First-principles data

cubic vanadium disulfide (space group Pa-3, No. 205)
functional: LDA
magnetization M: 0.99 μ_B/atom

Y3Co2Ga (space group P4/mmm), -2.25% biaxial strain in the (001) plane
functional: AM05
magnetization M: 0.15 μ_B/atom

FeRh2In (space group R-3m), +2% biaxial strain in the (0001) plane, other dimensions held
functional: mBEEF
remark: not the ground state
magnetization M: 0.00 μ_B/atom

orthorhombic CoNiAgIr (space group Pmm2, No. 25)
functional: HSE06
magnetization M: 1.06 μ_B/atom

trigonal LiMn3S4F2 (space group P-3m1, No. 164), +1% [11-20] uniaxial strain
functional: r2SCAN+rVV10
magnetization M: 1.20 μ_B/atom

tetragonal rutile vanadium dioxide, at 2.5 GPa
functional: MS-PBEl
magnetization M: 0.33 μ_B/atom

rhombohedral Fe2Ni2Ga (space group R-3m, No. 166), fixed Fe2Ni2Al cell
functional: LDA
magnetization M: 1.22 μ_B/atom

tetragonal NbV3Au4 (space group I4/mmm, No. 139)
functional: r2SCAN
magnetization M: 0.67 μ_B/atom

tetragonal CaCrMnP2 (space group I-4m2, No. 119), +3% (100) biaxial strain
functional: r2SCAN
magnetization M: 0.90 μ_B/atom

BaSrCrTaO6 (space group F-43m), at 6 GPa
functional: PBEsol
remark: not the ground state
magnetization M: 0.30 μ_B/atom

rhombohedral YMn2Cd (space group R3m, No. 160)
functional: PBEsol
remark: doubtful
magnetization M: 0.08 μ_B/atom

orthorhombic VRuPtAu (space group Pmmm, No. 47)
functional: LDA (VWN)
magnetization M: 0.12 μ_B/atom

rhombohedral MgMnC2O6 (space group R-3, No. 148), -1% (10-10) biaxial strain
functional: r2SCAN
magnetization M: 0.50 μ_B/atom

cubic V4SiTe8 (space group F-43m, No. 216)
functional: LDA
magnetization M: 0.25 μ_B/atom

orthorhombic Cu2NiSiSe4 (space group Fmm2, No. 42)
functional: HSE06
magnetization M: 0.00 μ_B/atom

MnSiO3 (space group R-3)
functional: BLYP
magnetization M: 0.00 μ_B/atom

Cs2RuBrCl5 (space group I4mm)
functional: HSE12s
magnetization M: 0.22 μ_B/atom

tetragonal Ag2ZnVTe4 (space group I-4, No. 82)
functional: PBEsol
magnetization M: 0.12 μ_B/atom

rhombohedral TiVO3 (space group R3c, No. 161)
functional: TASK
remark: not the ground state
magnetization M: 0.60 μ_B/atom

cubic Mn2FeSn (space group F-43m, No. 216)
functional: LDA (VWN)
magnetization M: 1.90 μ_B/atom
lab value: Mn2FeSn (alloy, P63/mmc): saturation moment per atom 1.045 μB (5 K, neutron powder diffraction)

orthorhombic Co3Pt3Ni2 (space group Fmmm, No. 69)
functional: LDA
magnetization M: 1.00 μ_B/atom

VSe2 (space group R3m), at 1 GPa
functional: r2SCAN+D3(BJ)
magnetization M: 0.33 μ_B/atom

orthorhombic cuprous chromite (space group Cmcm, No. 63), +1.5% [100] uniaxial strain
functional: PBEsol
magnetization M: 0.00 μ_B/atom

MnV3Se8 (space group P-3m1)
functional: rVV10
magnetization M: 0.51 μ_B/atom